DFT results

When Cs$_2$HgCd$_2$Te$_3$S in C2, No. 5 is calculated with HSE06 hybrid DFT, the computed least direct gap is 2.22 eV and the computed band gap with spin-orbit coupling is 2.01 eV.
When LaAuO2 in R-3m is calculated with r2SCAN meta-GGA, the computed least direct gap is 2.94 eV.
Experiment gives Ni3TeO6 (R3) a band gap of 2.6 eV (single crystal, optical transmittance). When Ni$_3$TeO$_6$ in Ia$\bar{3}$, No. 206 is calculated with HSE06 hybrid DFT, the computed least direct gap is 3.15 eV.
We ran HSE06 hybrid DFT on LaBi$_2$Te$_4$I in R3m, No. 160 and found that its computed least direct gap is 1.36 eV.
We ran HSE06 hybrid DFT on Al$_{10}$Si$_2$O$_{19}$ in Pm, No. 6 and found that its computed least direct gap is 5.80 eV.
When CaO$_2$ in C2/c, No. 15 is calculated with HSE06 hybrid DFT, the computed least direct gap is 5.32 eV.
We ran HSE06 hybrid DFT on In2MoO6 in P321 and found that its computed least direct gap is 3.38 eV.
When LiNiCr(PO$_4$)$_2$ in Pmma, No. 51 is calculated with r²SCAN+U, the computed least direct gap is 2.35 eV.
When pyrite-type MgTe$_2$ is calculated with HSE06 hybrid DFT, the computed least direct gap is 1.89 eV.
When Cs4VSe4 in I41/acd is calculated with HSE06 hybrid DFT, the computed least direct gap is 1.63 eV and the computed band gap with spin-orbit coupling is 1.63 eV.
We ran HSE06+D3 on ZrTaN$_3$ in R$\bar{3}$, No. 148 and found that its computed least direct gap is 2.76 eV and its density is 8.84 g/cm³.
When AlGeSi$_2$Te in R$\bar{3}$m, No. 166 is calculated with HSE06 hybrid DFT, the computed least direct gap is 1.70 eV.
When BaBiSe$_3$ in P2$_1$2$_1$2$_1$, No. 19 is calculated with r²SCANh, the computed least direct gap is 1.83 eV, the density is 6.18 g/cm³ and the energy above competing phases is -6 meV/atom.
When orthorhombic BeSiN$_2$ is calculated with HSE06 hybrid DFT, the computed least direct gap is 6.66 eV.
We ran HSE06 hybrid DFT on RaGeO3 in P63/mmc and found that its computed least direct gap is 5.17 eV.
We ran HSE06 hybrid DFT on Mg$_4$CdS$_5$ in I4/m, No. 87 and found that its computed least direct gap is 3.28 eV.
When CsAgSiTe$_3$ in P222$_1$, No. 17 is calculated with HSE06 hybrid DFT, the computed least direct gap is 1.85 eV.
We ran HSE06 hybrid DFT on GeWO$_4$ in C2/m, No. 12 and found that its computed least direct gap is 1.60 eV.
We ran HSE06 hybrid DFT on LaAlN2 in Pbca and found that its computed least direct gap is 3.11 eV and its density is 5.42 g/cm³.
When SrZnBiH in P4/nmm, No. 129 is calculated with HSE06 hybrid DFT, the computed least direct gap is 0.28 eV, the density is 6.69 g/cm³ and the energy above competing phases is 62 meV/atom.
We ran HSE06 hybrid DFT on Nb$_2$MoO$_8$ in P2$_1$, No. 4 and found that its computed least direct gap is 3.87 eV.
When PHF$_4$ in P2$_1$2$_1$2$_1$, No. 19 is calculated with HSE06 hybrid DFT, the computed least direct gap is 9.81 eV.
Experiment gives LaGaO3 (orthorhombic perovskite, Pnma) a band gap of 4.4 eV. When rhombohedral LaGaO$_3$ in R$\bar{3}$c, No. 167 is calculated with HSE06 hybrid DFT, the computed least direct gap is 5.60 eV and the computed band gap with spin-orbit coupling is 5.47 eV.
We ran HSE06 hybrid DFT on MgTi(BO3)2 in R-3 and found that its computed least direct gap is 4.69 eV.
We ran r²SCAN+rVV10 on Li$_2$CaSe$_2$ in P$\bar{3}$m1, No. 164 and found that its computed least direct gap is 4.10 eV.
When In2Si2O7 (C2/m) is measured, the density is 5112 kg/m³. We ran r²SCANh on In$_2$Si$_2$O$_7$ in Pnma, No. 62 and found that its computed least direct gap is 4.00 eV, its density is 5.19 g/cm³ and its energy above competing phases is 83 meV/atom.
As measured, BaNb2O6 (C2221) has a band gap of 3.84 eV (powder, diffuse reflectance). As measured, BaNb2O6 (orthorhombic) has a density of 5.44 g/cm³ (298 K). When BaNb$_2$O$_6$ in Pbam, No. 55 is calculated with HSE06 hybrid DFT, the computed least direct gap is 4.72 eV, the computed band gap with spin-orbit coupling is 4.13 eV, the density is 5.60 g/cm³ and the energy above competing phases is -52 meV/atom.
When Ba$_3$Sr$_2$Ge$_2$N$_6$ in C2/m, No. 12 is calculated with HSE06 hybrid DFT, the computed least direct gap is 2.40 eV, the density is 5.43 g/cm³ and the energy above competing phases is 112 meV/atom.
In experiments on LiLuF4 (scheelite, I41/a), the band gap is 10.4 eV (single crystal). We ran HSE06 hybrid DFT on LiLuF$_4$ in P4/nbm, No. 125 and found that its computed least direct gap is 9.60 eV.
We ran DFT (PBEsol) on Li$_4$W$_3$O$_8$ in R3m, No. 160 and found that its computed least direct gap is 1.67 eV.
Experiment gives TlInS2 (monoclinic layered, C2/c) a smallest direct gap of 2.28 eV (300 K, optical measurements). When TlInS$_2$-II is calculated with HSE06 hybrid DFT, the computed least direct gap is 1.90 eV.
When CaHg$_3$Ti$_4$O$_{12}$ in R3, No. 146 is calculated with r²SCANh, the computed least direct gap is 3.22 eV, the computed band gap with spin-orbit coupling is 3.11 eV, the density is 7.54 g/cm³ and the energy above competing phases is 49 meV/atom.